{"compound": "LaZnGa2", "space_group": "R-3m, no. 166", "system": "same cell size and shape as LaAuGa2", "method": "r²SCAN", "bulk resistivity at room temperature [μΩ-cm]": 33.8}
{"compound": "Sc3Zn2Sn", "space_group": "P4/mmm, no. 123", "method": "GGA-PBEsol", "bulk resistivity at room temperature [μΩ-cm]": 34.6}
{"compound": "MoCoSi", "space_group": "P-62m, no. 189", "system": "same cell size and shape as TiCoSi", "method": "GGA-PBEsol", "remark": "doubtful", "bulk resistivity at room temperature [μΩ-cm]": 143.6}
{"compound": "Sc2HfN3", "space_group": "Immm, no. 71", "method": "r²SCAN", "bulk resistivity at room temperature [μΩ-cm]": 10.0}
{"compound": "dinickel silicide", "space_group": "Pmmn, no. 59", "method": "GGA-PBEsol", "bulk resistivity at room temperature [μΩ-cm]": 11.6, "experimental value": "Ni2Si (orthorhombic, Pnma): resistivity 25 μΩ cm (approximate)"}
{"compound": "CaYAg2Ga4", "space_group": "Amm2, no. 38", "method": "GGA-PBEsol", "bulk resistivity at room temperature [μΩ-cm]": 25.3}
{"compound": "BaNiSn2Ge", "space_group": "I4mm, no. 107", "method": "GGA-PBEsol", "bulk resistivity at room temperature [μΩ-cm]": 22.6}
{"compound": "V4AuSnC2", "space_group": "P-6m2, no. 187", "method": "GGA-PBEsol", "bulk resistivity at room temperature [μΩ-cm]": 40.9}
{"compound": "Ca2PdAu", "space_group": "Fm-3m, no. 225", "method": "r²SCAN", "bulk resistivity at room temperature [μΩ-cm]": 12.3}
{"compound": "Ca2PdAgP2", "space_group": "P-6m2, no. 187", "method": "GGA-PBEsol", "bulk resistivity at room temperature [μΩ-cm]": 17.1}
{"compound": "WNbGe2Si2", "space_group": "Cm", "method": "r²SCAN", "bulk resistivity at room temperature [μΩ-cm]": 16.7}
{"compound": "IrRh", "space_group": "P-6m2, no. 187", "method": "GGA-PBEsol", "bulk resistivity at room temperature [μΩ-cm]": 9.2}
{"compound": "MgPd5Se", "space_group": "P4/mmm, no. 123", "system": "same cell size and shape as MgPd5Te", "method": "r²SCAN", "bulk resistivity at room temperature [μΩ-cm]": 32.9}
{"compound": "La2CuGa", "space_group": "Pmm2, no. 25", "method": "GGA-PBEsol", "bulk resistivity at room temperature [μΩ-cm]": 87.3}
{"compound": "HfAl7", "space_group": "Fm-3m, no. 225", "system": "same cell size and shape as HfGa7", "method": "r²SCAN", "bulk resistivity at room temperature [μΩ-cm]": 17.9}
{"compound": "NbNiGe", "space_group": "I4/mmm", "method": "r²SCAN", "bulk resistivity at room temperature [μΩ-cm]": 39.6}
{"compound": "WTiGe2", "space_group": "P-6m2, no. 187", "method": "r²SCAN", "bulk resistivity at room temperature [μΩ-cm]": 19.9}
{"compound": "Ba4CuZn", "space_group": "P4/mmm, no. 123", "system": "same cell size and shape as Ba4AgZn", "method": "r²SCAN", "bulk resistivity at room temperature [μΩ-cm]": 79.4}
{"compound": "Y3Si2", "space_group": "P4/mbm, no. 127", "method": "r²SCAN", "bulk resistivity at room temperature [μΩ-cm]": 93.4}
{"compound": "ZnPtAs", "space_group": "F-43m, no. 216", "method": "GGA-PBEsol", "remark": "doubtful: two programs disagree under PBEsol", "bulk resistivity at room temperature [μΩ-cm]": 31.8}
{"compound": "TiCuAl4", "space_group": "P3m1", "method": "r²SCAN", "bulk resistivity at room temperature [μΩ-cm]": 36.0}
{"compound": "TaVB4", "space_group": "P6/mmm, no. 191", "system": "SL with (m, n) = (2, 2)", "method": "GGA-PBEsol", "bulk resistivity at room temperature [μΩ-cm]": 10.2}
{"compound": "TaV3Zn2C2", "space_group": "P3m1, no. 156", "method": "GGA-PBEsol", "remark": "doubtful", "bulk resistivity at room temperature [μΩ-cm]": 95.6}
{"compound": "CaLaIrZn", "space_group": "Amm2, no. 38", "method": "r²SCAN", "bulk resistivity at room temperature [μΩ-cm]": 39.8}
{"compound": "TiNbSi4", "space_group": "F222, no. 22", "method": "r²SCAN", "bulk resistivity at room temperature [μΩ-cm]": 11.7}
{"compound": "In2AlAs3", "space_group": "P-3m1, no. 164", "method": "GGA-PBEsol", "bulk resistivity at room temperature [μΩ-cm]": 39.9}
{"compound": "Hf3C2N", "space_group": "P-3m1, no. 164", "method": "GGA-PBEsol", "bulk resistivity at room temperature [μΩ-cm]": 9.8}
{"compound": "La2Ni3Ga", "space_group": "P-6m2, no. 187", "method": "GGA-PBEsol", "bulk resistivity at room temperature [μΩ-cm]": 52.6}
{"compound": "CaNi3ZnAl", "space_group": "P2/m", "method": "r²SCAN", "bulk resistivity at room temperature [μΩ-cm]": 15.0}
{"compound": "ScTi2PdN", "space_group": "I4/mcm, no. 140", "method": "r²SCAN", "remark": "doubtful", "bulk resistivity at room temperature [μΩ-cm]": 64.1}
{"compound": "nickel germanide", "space_group": "P4/nmm, no. 129", "method": "GGA-PBEsol", "bulk resistivity at room temperature [μΩ-cm]": 10.7, "experimental value": "NiGe (Pnma): resistivity 22 μΩ cm (film, 295 K)"}
{"compound": "YMgB4", "space_group": "P6/mmm, no. 191", "system": "SL with (m, n) = (2, 2)", "method": "GGA-PBEsol", "bulk resistivity at room temperature [μΩ-cm]": 23.4}